Calculated properties

- NaCl-type ThGe: r²SCAN, from the optical spectrum Drude plasma energy ħω_p 1.70 eV
- germanium dioxide (GeO2) (Pbca, #61): r²SCAN G-modulus 130 GPa, Young's modulus 329 GPa; vs experiment: GeO2 (amorphous): shear modulus 18.7 GPa (glass, listed for glass transition range), Young's modulus 43 GPa
- AcZrNbO6 (P2/m, #10): PBE0, of the electrons alone, at long wavelengths birefringence Δn 0.167, index of refraction 1.976
- BeZrSe (P-3m1, #164): GGA-PBEsol volume per atom 18.4 Å^3/atom
- GdYN2 (R-3m, #166): r²SCAN (remark: the magnetic order is undecided) net magnetization 1.75 μB per atom
- CuAgAsP3 (P21/c, #14), temperature: 600, bands: hse06, carriers: electrons, doping: 19: perturbation theory (r²SCAN) electronic dielectric constant supplied to AMSET 15.7
- Mg2SiSe4 (I-4, #82), bands: hse06, direction: fastest, kelvin: 300, field: 100, length: 50: ensemble Monte Carlo (on r²SCAN's valleys corrected by HSE06) transient electron drift velocity averaged over the initial 50 nm at 100 kV/cm 1.27 10⁷ cm/s, μ_e along the field (Monte Carlo) 350 cm² V⁻¹ s⁻¹
- B3 aluminum antimonide: perturbation theory (r²SCAN) electronic dielectric constant supplied to AMSET 10.2
- Al4ZrCN4 (R3m, #160): r²SCAN ion-clamped dielectric constant (r²SCAN) 6.45
- Tl4PdI6 (P4/mnc), (210) surface: r²SCAN+rVV10 surface formation energy 0.24 J m⁻²
- tetraphosphorus hexasulfide (P4S6) (P21/c, #14): r²SCAN+rVV10 computed energy band gap 2.34 eV
- VWO5 (Pmn21, #31): r²SCAN+U (remark: the magnetic order is undecided) largest site-resolved magnetic moment 0.68 μB, saturation magnetisation μ_0M_s 0.13 T, energy of the lowest non-ferromagnetic order relative to the ferromagnetic state 1 meV per magnetic atom
- Ca6HfS8 (Fm-3m, #225): r²SCAN (remark: with a line 97% as strong at 247 cm⁻¹) ν of the most intense IR absorption 209 1/cm
- CuCd2AlTe4 (I-4, #82): r²SCAN ion-clamped dielectric constant (r²SCAN) 8.13
- Cs2Au6Br (P-3, #147): optB86b-vdW computed energy band gap 0.00 eV
- MgAlSbTe (Pmn21): r²SCAN+rVV10 mass per unit volume 4.00 g/cm^3, energy relative to the most stable decomposition products 49 meV atom⁻¹, atomization energy per atom 3.30 eV per atom
- NaMg5CdInO8 (P-1, #2): r²SCAN mass per unit volume 4.99 g/cm^3, energy relative to the most stable decomposition products 90 meV atom⁻¹, atomization energy per atom 4.64 eV per atom
- sodium bismuth sulfide (NaBiS2) (R-3m, #166): r²SCAN formation energy per atom -0.88 eV per atom
- Cu4B4TeSe7 (P2, #3): HSE net magnetization 0.00 μB per atom
- AgAuGeSe3 (Cc, #9): r²SCAN volume per atom 25.8 Å^3/atom
- Nd2MgSnO6 (P21/c, #14): r²SCAN volume per atom 12.7 Å^3/atom
- carbon dioxide (CO2) (P42/mnm, #136), temperature: 300, bands: hse06, carriers: electrons, doping: 19: r²SCAN's bands fitted to HSE06's (with spin-orbit coupling) input bandgap (HSE06+SOC) 8.40 eV
- AgAuAs2Te2 (P21/c, #14), temperature: 600, bands: hse06, carriers: holes, doping: 19: strained cells' stresses (r²SCAN+rVV10) longitudinal elastic constant supplied to AMSET 57 GPa
- Ag2GeTe3 (Cc, #9), (021) surface: r²SCAN+rVV10 surface formation energy 0.42 J m⁻²
- Ag3Sn (Fm-3m, #225): r²SCAN, from the Fermi surface average plasma frequency 6.71 eV
- Sr6MgNiAg4 (Amm2, #38): r²SCAN, for the best-conducting or the mean polarisation lowest plasmon energy (best-conducting or mean polarization) 4.58 eV
- CdTi2O5 (Cmcm, #63): r²SCAN static relative permittivity 31.2
- La4ThPo5 (I4/m, #87): r²SCAN formation energy per atom -1.32 eV per atom
- CdSiSb2 (I-42d, #122): r²SCAN+rVV10 with the gap of HSE06, with independent particles film k at 365 nm 2.39, film n at 365 nm 3.71
- ScRh2In (I4/mmm, #139), (116) surface: r²SCAN surface formation energy 1.72 J m⁻²
- GeTe2 (P-3m1): G0W0@r²SCAN hot-electron lifetime at 2 eV (G0W0) 12.9 fs, electron inelastic mean free path λ at 2 eV in the G0W0 approximation 10.3 nm, electron inelastic mean free path λ at 5 eV in the G0W0 approximation 2.3 nm, quasihole lifetime at 2 eV from one-shot GW 4.2 fs, G0W0 hole inelastic mean free path at 2 eV 4.7 nm
- rubidium niobate (RbNbO3) (R3m, #160): r²SCAN volume per atom 13.7 Å^3/atom; vs experiment: RbNbO3 (P-1): volume 17.27 Å³/atom (diffraction)